We ran SCAN on CoCu2Al (P4/mmm) (remark: doubtful) and found that its density of states within about 0.2 eV of the Fermi energy is 0.467 states/eV per atom. We ran DFT-r2SCAN on V2C (P-3m1) (on the lattice of Nb2C) and found that its density of states within about 0.2 eV of the Fermi energy is 0.697 states/eV per atom, its average Fermi velocity is 2.010 10⁵ m/s, its unscreened plasma energy averaged over polarisation directions is 2.211 eV, its ħω_p,ab is 2.329 eV, its Drude ħω_p (c-axis component) is 1.955 eV and its directionally averaged resistivity–mean free path product is 25.11 10⁻¹⁶ Ω m². When rock-salt ZrN (under an applied pressure of 16 GPa) is calculated with DFT (LDA), the density of states within about 0.2 eV of the Fermi energy is 0.307 states/eV per atom, the average Fermi velocity is 10.85 10⁵ m/s, the unscreened plasma energy averaged over polarisation directions is 9.274 eV and the directionally averaged resistivity–mean free path product is 6.348 10⁻¹⁶ Ω m². As measured, ZrN (Fm-3m) has a plasma energy of 8.08 eV (film, Drude-Lorentz fit to a published dielectric function). We ran vdW-DF-C09 on LaAuSn (P6_3mc) (fixed LaAuGe cell) (remark: doubtful) and found that its density of states within about 0.2 eV of the Fermi energy is 0.149 states/eV per atom. We ran DFT-PBEsol on TiTaAl2 (Pmmm) and found that its density of states within about 0.2 eV of the Fermi energy is 0.631 states/eV per atom, its average Fermi velocity is 4.217 10⁵ m/s, its G_VRH is 71.28 GPa, its Hill-averaged Young's modulus is 183.4 GPa, its unscreened plasma energy averaged over polarisation directions is 5.115 eV and its directionally averaged resistivity–mean free path product is 10.01 10⁻¹⁶ Ω m². When C54 TiSi2 (Fddd) (-1% biaxial strain in the (001) plane) is calculated with BLYP, the density of states within about 0.2 eV of the Fermi energy is 0.393 states/eV per atom, the strain-induced change in total energy is 2.526 meV per atom and the average in-plane stress (σxx + σyy)/2 (tensile > 0) is -2.662 GPa. We ran DFT-PBE on Zr2HfC (P6_3/mmc) (fixed Zr2RuC cell) and found that its density of states within about 0.2 eV of the Fermi energy is 0.393 states/eV per atom. We ran DFT-PBEsol on B1 HfC (uniaxially strained by +3% along [001], zero transverse strain) and found that its density of states within about 0.2 eV of the Fermi energy is 0.147 states/eV per atom, its unscreened plasma energy averaged over polarisation directions is 3.563 eV, its ħω_p,ab is 3.536 eV, its Drude ħω_p (c-axis component) is 3.615 eV, its directionally averaged resistivity–mean free path product is 27.20 10⁻¹⁶ Ω m² and its basal-plane resistivity scaling figure of merit (ρ0λ) is 28.29 10⁻¹⁶ Ω m². We ran DFT-PBEsol on RuCu (P-6m2) and found that its density of states within about 0.2 eV of the Fermi energy is 1.228 states/eV per atom, its average Fermi velocity is 3.709 10⁵ m/s, its unscreened plasma energy averaged over polarisation directions is 7.285 eV, its ħω_p,ab is 7.866 eV, its Drude ħω_p (c-axis component) is 5.955 eV and its directionally averaged resistivity–mean free path product is 4.596 10⁻¹⁶ Ω m². We ran DFT-PBE on HfZr2TiN4 (P4/mmm) and found that its density of states within about 0.2 eV of the Fermi energy is 0.396 states/eV per atom. We ran DFT (LDA) on D022 TiAl3 (I4/mmm) (+1.5% biaxial strain in the (001) plane) and found that its density of states within about 0.2 eV of the Fermi energy is 0.469 states/eV per atom, its average Fermi velocity is 4.306 10⁵ m/s, its strain-induced change in total energy is 5.910 meV per atom and its average in-plane stress (σxx + σyy)/2 (tensile > 0) is 3.978 GPa. We ran DFT-PBE on TaW2Mo (F-43m) and found that its density of states within about 0.2 eV of the Fermi energy is 0.415 states/eV per atom and its average Fermi velocity is 7.598 10⁵ m/s. We ran DFT-PBEsol on Ti2HfC3 (I4/mmm) and found that its density of states within about 0.2 eV of the Fermi energy is 0.142 states/eV per atom, its G_VRH is 185.5 GPa, its Hill-averaged Young's modulus is 447.7 GPa, its C11 is 498.7 GPa, its C12 is 151.3 GPa and its C13 is 110.4 GPa. We ran DFT-PBE on rock-salt SnAs and found that its density of states within about 0.2 eV of the Fermi energy is 0.330 states/eV per atom and its average Fermi velocity is 14.47 10⁵ m/s. When Ti3BPb (Pm-3m) (on the lattice of Sc3BPb) is calculated with DFT (LDA), the density of states within about 0.2 eV of the Fermi energy is 1.009 states/eV per atom and the maximum local spin moment is 0.000 Bohr magnetons. When TaWSi4 (Cmmm) is calculated with DFT-r2SCAN, the density of states within about 0.2 eV of the Fermi energy is 0.218 states/eV per atom, the unscreened plasma energy averaged over polarisation directions is 4.423 eV and the directionally averaged resistivity–mean free path product is 17.91 10⁻¹⁶ Ω m². We ran SCAN on cubic Laves phase LaAl2 (Fd-3m) and found that its density of states within about 0.2 eV of the Fermi energy is 0.571 states/eV per atom. When IrCuAl2 (P4/mmm) is calculated with DFT-PBEsol, the density of states within about 0.2 eV of the Fermi energy is 0.266 states/eV per atom, the average Fermi velocity is 7.203 10⁵ m/s, the G_VRH is 82.38 GPa, the Hill-averaged Young's modulus is 214.6 GPa, the C11 is 266.8 GPa and the C12 is 134.5 GPa. When ZrTiN2 (R3m) is calculated with DFT-r2SCAN, the density of states within about 0.2 eV of the Fermi energy is 0.384 states/eV per atom and the average Fermi velocity is 4.448 10⁵ m/s. When Nb2HfCN2 (I4/mmm) is calculated with DFT-PBEsol, the density of states within about 0.2 eV of the Fermi energy is 0.398 states/eV per atom, the unscreened plasma energy averaged over polarisation directions is 8.305 eV, the ħω_p,ab is 8.468 eV, the Drude ħω_p (c-axis component) is 7.969 eV, the directionally averaged resistivity–mean free path product is 6.169 10⁻¹⁶ Ω m² and the basal-plane resistivity scaling figure of merit (ρ0λ) is 6.011 10⁻¹⁶ Ω m². We ran DFT-PBEsol on face-centered cubic Pt and found that its density of states within about 0.2 eV of the Fermi energy is 1.768 states/eV per atom, its average Fermi velocity is 4.333 10⁵ m/s, its G_VRH is 68.31 GPa, its Hill-averaged Young's modulus is 190.1 GPa, its C11 is 363.9 GPa and its C12 is 257.2 GPa. Experimentally, Pt (Fm-3m) has a shear modulus of 63.12 GPa (298 K, quasi-isotropic), a Young's modulus of 170 GPa (fcc, 293 K), a C11 of 347 GPa (fcc) and a C12 of 250.7 GPa (single crystal, 300 K). When Ta3VC2 (P3m1) is calculated with DFT-r2SCAN, the density of states within about 0.2 eV of the Fermi energy is 0.300 states/eV per atom. When TiTa2NbC4 (I-4m2) is calculated with DFT-r2SCAN, the density of states within about 0.2 eV of the Fermi energy is 0.305 states/eV per atom. When AgCuAl2 (Fm-3m) (fixed RhCuAl2 cell) is calculated with DFT-PBEsol, the density of states within about 0.2 eV of the Fermi energy is 0.322 states/eV per atom, the average Fermi velocity is 8.184 10⁵ m/s, the C11 is 160.4 GPa, the C12 is 195.2 GPa and the C44 is 46.80 GPa.